## Mg2P4SiSn (space group I-4), (110) slab
r2SCAN+rVV10 results
semi-local DFT electron affinity (EA): 3.83 eV
ionisation potential from a semi-local functional: 5.74 eV

## Ba2N2O2W (space group C2/m), (001) slab
r²SCAN results
semi-local DFT electron affinity (EA): 1.66 eV
ionisation potential from a semi-local functional: 4.62 eV

## BiMg2O6P (space group Cmcm), (130) slab
r2SCAN+rVV10 results
remark: about 0.5 eV more on a face of like energy
semi-local DFT electron affinity (EA): 2.52 eV
ionisation potential from a semi-local functional: 6.80 eV

## ClHOZn (space group P6_3mc), (10-10) slab
r2SCAN+rVV10 results
semi-local DFT electron affinity (EA): 4.23 eV
ionisation potential from a semi-local functional: 7.68 eV

## Hf2O7Tm2 (space group P1), (1-10) slab
r²SCAN results
remark: a learned potential puts a cut that couldn't be used 0.25 J/m² lower; 4f levels left out
semi-local DFT electron affinity (EA): 0.88 eV
ionisation potential from a semi-local functional: 5.89 eV

## monoclinic BaO5Si2, (001) slab
r²SCAN results
semi-local DFT electron affinity (EA): -0.26 eV
ionisation potential from a semi-local functional: 5.22 eV

## Br2I2Th (space group C2/m), (001) slab
r2SCAN+rVV10 results
semi-local DFT electron affinity (EA): 3.88 eV
ionisation potential from a semi-local functional: 6.87 eV

## Cs8Cu3Li5Te8 (space group P222), (001) slab
r2SCAN+rVV10 results
semi-local DFT electron affinity (EA): 0.25 eV
ionisation potential from a semi-local functional: 1.73 eV

## BaN2Ti (space group P2_1/c), (100) slab
r2SCAN+rVV10 results
semi-local DFT electron affinity (EA): 0.05 eV
ionisation potential from a semi-local functional: 1.92 eV

## F3H3Hg2O2 (space group P2_1), (001) slab
r2SCAN+rVV10 results
semi-local DFT electron affinity (EA): 5.19 eV
ionisation potential from a semi-local functional: 7.02 eV

## zinc blende BePo, (110) slab
r2SCAN+rVV10 results
semi-local DFT electron affinity (EA): 2.97 eV
ionisation potential from a semi-local functional: 4.85 eV

## monazite O4PTb, (011) slab
r2SCAN+rVV10 results
remark: 4f levels left out
semi-local DFT electron affinity (EA): 1.17 eV
ionisation potential from a semi-local functional: 7.77 eV

## CdCu2S2Se2Si (space group C2), (100) slab
r2SCAN+rVV10 results
semi-local DFT electron affinity (EA): 3.83 eV
ionisation potential from a semi-local functional: 4.92 eV

## ZnTe (space group F-43m), (110) surface
r2SCAN+rVV10 results
semi-local DFT electron affinity (EA): 3.52 eV
ionisation potential from a semi-local functional: 5.36 eV
observed: ionisation energy = 5.76 eV ((110) face); ZnTe (F-43m): electron affinity = 3.53 eV

## B2F14NiZn2 (space group R-3), (0001) slab
r2SCAN+rVV10 results
semi-local DFT electron affinity (EA): 9.26 eV
ionisation potential from a semi-local functional: 11.17 eV

## AsBeIZn (space group P2_1/m), (001) slab
r2SCAN+rVV10 results
semi-local DFT electron affinity (EA): 3.51 eV
ionisation potential from a semi-local functional: 5.28 eV

## ClF2Sc (space group Cmmm), (100) slab
r2SCAN+rVV10 results
remark: about 0.8 eV less on a face of like energy
semi-local DFT electron affinity (EA): 5.00 eV
ionisation potential from a semi-local functional: 9.33 eV

## O5Sc2Ti (space group P1), (1-30) slab
r²SCAN results
remark: a learned potential puts a cut that couldn't be used 0.10 J/m² lower
semi-local DFT electron affinity (EA): 2.72 eV
ionisation potential from a semi-local functional: 6.48 eV

## LaPSe4 (space group P2_1/m), (001) slab
r2SCAN+rVV10 results
semi-local DFT electron affinity (EA): 4.51 eV
ionisation potential from a semi-local functional: 5.91 eV

## La2MoO6 (space group I-42m), (101) slab
r²SCAN results
remark: about 0.5 eV more on a face of like energy
semi-local DFT electron affinity (EA): 1.91 eV
ionisation potential from a semi-local functional: 6.04 eV

## BiCuO2 (space group P21/m), (001) surface
r2SCAN+rVV10 results
semi-local DFT electron affinity (EA): 3.56 eV
ionisation potential from a semi-local functional: 4.51 eV

## Li6MgTe4 (space group Fd-3m), (111) slab
r2SCAN+rVV10 results
semi-local DFT electron affinity (EA): 1.94 eV
ionisation potential from a semi-local functional: 4.89 eV

## AlBa3FHNO3 (space group P2_12_12_1), (010) slab
r2SCAN+rVV10 results
semi-local DFT electron affinity (EA): -1.03 eV
ionisation potential from a semi-local functional: 3.03 eV

## AlP (space group P4_2/mnm), (100) slab
r2SCAN+rVV10 results
semi-local DFT electron affinity (EA): 3.88 eV
ionisation potential from a semi-local functional: 5.99 eV

## NaHoGe2Te4 (space group Pm), (21-3) surface
r2SCAN+rVV10 results
remark: from the mean of two faces 1.1 eV apart; a learned potential puts a cut that couldn't be used 0.08 J/m² lower; 4f levels left out
semi-local DFT electron affinity (EA): 3.53 eV
ionisation potential from a semi-local functional: 4.50 eV

## Cs2F4Sn (space group Pmmn), (011) slab
r²SCAN results
semi-local DFT electron affinity (EA): 1.02 eV
ionisation potential from a semi-local functional: 4.99 eV

## CdIn4Li4S6Se4Zn (space group C2), (10-1) slab
r2SCAN+rVV10 results
semi-local DFT electron affinity (EA): 4.15 eV
ionisation potential from a semi-local functional: 6.40 eV

## AlAsGeO6 (space group Pmn2_1), (010) slab
r2SCAN+rVV10 results
semi-local DFT electron affinity (EA): 6.17 eV
ionisation potential from a semi-local functional: 8.27 eV

## BBiHf7O32Si7 (space group Pmm2), (010) slab
r2SCAN+rVV10 results
semi-local DFT electron affinity (EA): 7.24 eV
ionisation potential from a semi-local functional: 7.95 eV

## K2Pb2Te3 (space group C2/c), (010) slab
r2SCAN+rVV10 results
remark: about 1.2 eV less on a face of like energy
semi-local DFT electron affinity (EA): 3.30 eV
ionisation potential from a semi-local functional: 4.25 eV

## La4O9Y2 (space group C2/m), (20-1) slab
r²SCAN results
remark: edges about 0.5 eV higher on a face of like energy
semi-local DFT electron affinity (EA): 1.51 eV
ionisation potential from a semi-local functional: 5.86 eV

## scheelite-type O4SrW, (001) slab
r2SCAN+rVV10 results
semi-local DFT electron affinity (EA): 2.64 eV
ionisation potential from a semi-local functional: 7.58 eV